DFT results

| formula | symmetry | theory | volume [Å³ per atom] | measured |
|---|---|---|---|---|
| CaI2 (calcium iodide) | P-3m1 | MS2 | 43.5 | - |
| TiAu2 | I4/mmm | r2SCAN+rVV10 | 16.6 | volume 16.74 Å³/atom (diffraction) |